First-principles data

| Crystal | Symmetry | System | Method | Remark | Result | observed |
|---|---|---|---|---|---|---|
| GaFe₅ | P4/mmm | lattice parameters set to Fe₅Si values | PET-OMat-S (machine-learned potential) | - | shear modulus (Hill average) 73.89 GPa; Young's modulus (Hill average) 186.8 GPa; elastic constant C11 163.0 GPa; elastic constant C12 98.37 GPa; elastic constant C13 118.7 GPa; elastic constant C33 213.4 GPa | - |
| V₅MgO₁₂ | C2 | under uniaxial strain of +1% in the [100] direction | PBEsol | - | net magnetic moment 0.17 μB/atom | - |
| La2CuAu3Sb4 | P-4m2 | - | LDA | doubtful | density of states within about 0.2 eV of the Fermi level 0.320 states/eV per atom | - |
| Cu3BrI2 | Imm2 | - | PBEsol | - | transverse speed of sound in a polycrystal 1.614 km/s; elastic Debye temperature 185.7 K | - |
| C10H8N2S2 | P21/c | - | LDA | doubtful: it includes the strain energy of another functional's geometry | formation energy -0.07 eV/atom | - |
| Ti₃V₂Si₄ | P2₁/c | (001) biaxial strain, ε = +0.75% | PBEsol | - | density of states within about 0.4 eV of the Fermi level 0.538 states/eV per atom; energy relative to the unstrained cell 1.798 meV/atom; mean in-plane stress, positive in tension 2.692 GPa | - |
| Co₆MoTi | P-6m2 | (0001) biaxial strain, ε = -2% | PBEsol | - | volume 10.8 Å³/atom | - |
| Sn₂SSe₃ | P3m1 | - | r²SCAN+rVV10 | - | density of states within about 0.2 eV of the Fermi level 0.353 states/eV per atom | - |
| CuBiO₂ | R-3m | - | HSE06 | - | calculated smallest direct gap 2.993 eV; hole mass (harmonic mean over directions) 1.313 m_e; shear modulus (Hill average) 24.47 GPa; Young's modulus (Hill average) 68.32 GPa; elastic constant C11 146.9 GPa; elastic constant C12 70.04 GPa | - |
| Lu₃O | P6₃/mcm | - | optB86b-vdW | - | density of states within about 0.2 eV of the Fermi level 0.944 states/eV per atom | - |
| Na₅H₄F | R-3m | (0001) biaxial strain, ε = +1% | vdW-DF | - | mean electron effective mass 0.54 m_e | - |
| CsICl₆ | R-3 | - | PBEsol+D3(BJ) | - | onset of strong absorption (10 per μm) 2.450 eV; reflectance at 589 nm 25.00 %; refractive index at 589 nm 3.000; extinction coefficient at 589 nm 0.001; refractive index at 193 nm 1.344; extinction coefficient at 193 nm 0.000 | - |
| NiRuMoW | Pmm2 | under uniaxial strain of -1.6% in the [010] direction | r2SCAN | - | longest distance from W to its first shell of neighbours 2.773 Å; mean transverse strain 0.539 % | - |
| In₃CuAgNi₃ | Pmm2 | - | PBEsol | - | formation energy 0.04 eV/atom | - |
| LuAl₃La₂O₉ | P3m1 | - | r2SCAN | - | mean electron effective mass 0.49 m_e | - |
| TiMnIrPt | Pmmm | - | MACE-MPA-0 (machine-learned potential) | - | volume 14.7 Å³/atom | - |
| HgCuAgGeSe₄ | Ama2 | - | PBEsol | - | formation energy -0.13 eV/atom | - |
| NbAlLu₂O₇ | Cm | - | SCAN | doubtful | mean electron effective mass 2.65 m_e | - |
| Pb₂SeTe | P4/mmm | - | HSEsol | doubtful: it includes the strain energy of another functional's geometry | energy relative to the Imma order 13.82 meV/atom | - |
| AlV₄CuTe₈ | P-42m | - | PBEsol | - | density 5.375 g/cm³; mean distance to the nearest neighbour 2.591 Å; lattice constant a 5.876 Å; lattice constant c 11.77 Å; mean distance from the V site to its 4 nearest neighbours 2.603 Å | - |
| In3Ga2NSb4 | Imm2 | - | PET-MAD-S 1.6 (machine-learned potential) | - | volume 27.8 Å³/atom | - |
| CoFe | Pnma | - | MACE-MPA-0 (machine-learned potential) | - | volume 11.6 Å³/atom | CoFe (Pm-3m): volume 11.66 Å³/atom (diffraction) |
| InZn₂Y₂ | P4/mbm | - | PET-OMat-S (machine-learned potential) | - | bulk modulus 62 GPa | - |
| GaIn₄AsSb₄ | Imm2 | - | PET-OMat-S (machine-learned potential) | - | shear modulus (Hill average) 20.29 GPa; Young's modulus (Hill average) 51.96 GPa; Poisson's ratio (Hill average) 0.280; Vickers hardness (empirical estimate) 3.064 GPa; longitudinal speed of sound in a polycrystal 3.521 km/s; transverse speed of sound in a polycrystal 1.945 km/s | - |
| PtFe₃ | P2/m | - | HSE06 | - | calculated band gap 0.00 eV | - |
| Z phase (CrNbN) | - | (100) biaxial strain, ε = +1.6% | PET-OMat-S (machine-learned potential) | - | energy relative to the unstrained cell 6.997 meV/atom; mean in-plane stress, positive in tension 6.044 GPa | - |
| NiAgAl4 | P3m1 | - | r2SCAN | doubtful | density of states within about 0.2 eV of the Fermi level 0.290 states/eV per atom | - |
| Ir2NiSn | P4/mmm | - | HISS | - | calculated band gap 0.00 eV | - |
| YSO | Cm | - | MACE-MPA-0 (machine-learned potential) | - | bulk modulus 90 GPa | - |
| CsHSb₂MoO₉ | P2₁/c | lattice parameters set to CsHP₂MoO₉ values | DD-r²SCANH+SOC | - | calculated smallest direct gap 4.887 eV | - |
| InBP₂ | P3m1 | - | PET-OMat-S (machine-learned potential) | without LO-TO splitting | highest zone-center phonon frequency 703 cm-1 | - |
| AlGaS2 | Cm | - | PBEsol0 | - | calculated band gap 3.05 eV | - |